MoReO₆ (P4/mmm)
functional: PET-OMat-S (machine-learned potential)
lowest zone-centre optic mode frequency (negative when imaginary): -79.18 1/cm

ordered In₀.₅Ga₀.₅N (Pmc2₁), -1.5% axial strain in the [010] direction
functional: PBEsol
lowest zone-centre optic mode frequency (negative when imaginary): 88.74 1/cm

PtCo2NiSi4 (Pm)
functional: PET-OMat-S (machine-learned potential)
lowest zone-centre optic mode frequency (negative when imaginary): 109.7 1/cm

Ag3Co3Sn2 (Pm)
functional: PET-OMat-S (machine-learned potential)
lowest zone-centre optic mode frequency (negative when imaginary): 35.59 1/cm

anti-litharge copper monoiodide, -2% axial strain in the [110] direction
functional: PBE+D3(BJ)
lowest zone-centre optic mode frequency (negative when imaginary): 15.99 1/cm

Ga5ScN6 (R3), on the lattice of Ga5AlN6
functional: PBEsol
lowest zone-centre optic mode frequency (negative when imaginary): 132.5 1/cm

H₂FeO₂, ultrathin sheet, biaxially strained in plane by +1%
functional: LDA
lowest zone-centre optic mode frequency (negative when imaginary): 249.7 1/cm

calcium hafnium oxide (Pm-3m), cell parameters taken from SrHfO₃
functional: AM05
lowest zone-centre optic mode frequency (negative when imaginary): -160.7 1/cm

BiKO₂ (P4mm)
functional: SevenNet-l3i5+D3(BJ) (machine-learned potential)
remark: doubtful: it relaxed to a cell whose proportions differ from the given one's by over 8%
lowest zone-centre optic mode frequency (negative when imaginary): 146.0 1/cm

AlB₃N₄ (R3m), at 1.5 GPa
functional: PBE
lowest zone-centre optic mode frequency (negative when imaginary): 200.6 1/cm
average high-frequency dielectric constant: 4.823

lead zirconate titanate 50/50 (P4mm)
functional: PBEsol
lowest zone-centre optic mode frequency (negative when imaginary): 40.79 1/cm
average high-frequency dielectric constant: 6.542
polarization-averaged long-wavelength refractive index: 2.558
birefringence Δn (ne − no): -0.085
expt.: PbZr0.5Ti0.5O3 (alloy, P4mm): refractive index = 2.54 (film, ellipsometry at 633 nm); PbZr0.5Ti0.5O3 (perovskite, P4mm): electronic permittivity = 5.64 (film, spectroscopic ellipsometry)

K₁₀N₃Br (P-6m2)
functional: PET-OMAD-S (machine-learned potential)
lowest zone-centre optic mode frequency (negative when imaginary): -35.82 1/cm

VSe2, sheet
functional: PBE
lowest zone-centre optic mode frequency (negative when imaginary): 138.3 1/cm

1T-stannic selenide
functional: LDA
lowest zone-centre optic mode frequency (negative when imaginary): 127.8 1/cm

La2MnFeSi2 (P-4m2)
functional: SevenNet-l3i5 (machine-learned potential)
lowest zone-centre optic mode frequency (negative when imaginary): 79.91 1/cm

RbCsO (F-43m)
functional: SevenNet-l3i5 (machine-learned potential)
lowest zone-centre optic mode frequency (negative when imaginary): 83.93 1/cm

Ge₁₁Si (Cm)
functional: PET-OMAD-S (machine-learned potential)
lowest zone-centre optic mode frequency (negative when imaginary): 58.71 1/cm

fluorite hafnium(IV) oxide
functional: r²SCAN
lowest zone-centre optic mode frequency (negative when imaginary): 244.7 1/cm

ordered ZnSe₀.₅Te₀.₅ (P3m1), (0001) in-plane biaxial strain of +3%
functional: PET-OMat-S+D3(BJ) (machine-learned potential)
lowest zone-centre optic mode frequency (negative when imaginary): 39.85 1/cm

ordered Hg₀.₂₅Zn₀.₇₅Se (P3m1)
functional: PET-OMAD-S (machine-learned potential)
lowest zone-centre optic mode frequency (negative when imaginary): 24.99 1/cm

Ga2S2Te (I41md), at 1 GPa
functional: PBEsol
lowest zone-centre optic mode frequency (negative when imaginary): 48.93 1/cm

ordered Hf₀.₅Zr₀.₅N (P4/mmm), (001) in-plane biaxial strain of -1%
functional: PET-MAD-S 1.6 (machine-learned potential)
lowest zone-centre optic mode frequency (negative when imaginary): 143.4 1/cm

Na2SiBrI5 (I4mm)
functional: MACE-MPA-0 (machine-learned potential)
lowest zone-centre optic mode frequency (negative when imaginary): -32.63 1/cm

VTa₂C₃ (P-3m1)
functional: PET-OMat-S (machine-learned potential)
lowest zone-centre optic mode frequency (negative when imaginary): 91.70 1/cm

NbP (I41md)
functional: rSCAN
lowest zone-centre optic mode frequency (negative when imaginary): 182.1 1/cm

Ga2PN (P-4m2), at 2 GPa
functional: PET-MAD-S 1.6 (machine-learned potential)
lowest zone-centre optic mode frequency (negative when imaginary): 138.1 1/cm

cadmium monosulfide (P6₃mc), cell parameters taken from CdSe
functional: PBE
lowest zone-centre optic mode frequency (negative when imaginary): 49.22 1/cm

barium metatitanate (Amm2)
functional: PBE
lowest zone-centre optic mode frequency (negative when imaginary): -51.88 1/cm
average high-frequency dielectric constant: 5.559
polarization-averaged long-wavelength refractive index: 2.358
expt.: refractive index = 2.395 (orthorhombic, at 589 nm, least principal value); BaTiO3 (P4mm): electronic permittivity = 5.76 (approximate, square of visible refractive index 2.4)

Fe₇CoB₄ (Cmm2)
functional: PET-OMat-S (machine-learned potential)
lowest zone-centre optic mode frequency (negative when imaginary): 112.7 1/cm

Be₃CaO₄ (P-62c)
functional: PBE
lowest zone-centre optic mode frequency (negative when imaginary): -140.5 1/cm
average high-frequency dielectric constant: 3.149
polarization-averaged long-wavelength refractive index: 1.775
birefringence Δn (ne − no): 0.014

magnesium tin nitride (P3m1)
functional: PET-MAD-S 1.6 (machine-learned potential)
lowest zone-centre optic mode frequency (negative when imaginary): 140.8 1/cm

Na3PS4 (I-43m)
functional: PBEsol
lowest zone-centre optic mode frequency (negative when imaginary): 75.77 1/cm
average high-frequency dielectric constant: 4.375
polarization-averaged long-wavelength refractive index: 2.092
birefringence Δn (ne − no): 0.000